| crystal | space group | system | theory | energy of formation [eV per atom] | lab value |
|---|---|---|---|---|---|
| Mn4Ni4SnAs3 | No. 215 | - | r²SCAN | -0.4 | - |
| Sr2Ag2InH4 | No. 71 | - | r²SCAN | -0.3 | - |
| Tl3HgTeO5 | P-1 | - | r2SCAN+rVV10 | -0.9 | - |
| Cs2InAsI6 | No. 225 | - | r2SCAN+rVV10 | -0.9 | - |
| KTlSn2S6 | P1 | - | r2SCAN+rVV10 | -0.6 | - |
| YUO4 | No. 141 | - | r2SCAN+U | -3.8 | - |
| HfZrCo4 | F-43m | - | GGA-PBE | -0.3 | - |
| KIrTe2S6 | No. 147 | - | r²SCAN | -0.4 | - |
| LaTe3 | No. 63 | - | r2SCAN+rVV10 | -1.3 | - |
| RaBaZr2O6 | No. 225 | - | r²SCAN | -3.6 | - |
| As2OS2 | No. 8 | - | r2SCAN+rVV10 | -0.4 | - |
| CsCd4Bi3 | P4/mmm | no spin | r²SCAN | -0.2 | - |
| CsKHfTe3 | No. 63 | - | GGA-PBE | -0.9 | - |
| BaGaSn | P63mc | - | r²SCAN | -0.7 | - |
| NiCu6Sn2 | No. 156 | - | r²SCAN | 0.0 | - |
| Mn2CrTiO6 | No. 1 | - | r2SCAN+U | -2.5 | - |
| TiBH | No. 166 | - | r²SCAN | -0.8 | - |
| HfSn(PO4)2 | No. 5 | - | GGA-PBE | -2.4 | - |
| Cs3Rb3Au2(N3)4 | C2/m | - | r2SCAN+rVV10 | -0.2 | - |
| NaMn2HO2 | Cc | - | r²SCAN | -1.4 | - |
| Mn3TiO6 | No. 146 | - | GGA-PBE | -2.0 | - |
| CsK3Se2 | No. 164 | - | r²SCAN | -1.3 | - |
| Cu2FeSnS4 | I-42m | - | GGA-PBE | -0.3 | formation enthalpy = -417.3 kJ/mol, or -0.5406 eV/atom (298.15 K, calorimetry of reaction from binary sulfides) |
| Sc2Fe | No. 140 | - | GGA-PBE | -0.1 | - |
| CsNb6I11 | P6322 | - | r2SCAN+rVV10 | -0.7 | - |
| Cu2O(SeO3) | No. 12 | - | r²SCAN | -0.7 | - |
| CsTl2SbTe4 | No. 121 | - | r2SCAN+rVV10 | -0.4 | - |
| InAlP2 | No. 33 | - | r2SCANh | -0.6 | - |
| SrAg3Al2 | No. 191 | - | r²SCAN | -0.2 | - |
| Cs4Pd3Pt2 | No. 194 | - | r²SCAN | 0.1 | - |
| Lu2I2Br | C2/m | - | r2SCAN+D4 | -1.3 | - |
| Gd2FeI2 | P-3m1 | - | r2SCAN+rVV10 | -0.7 | - |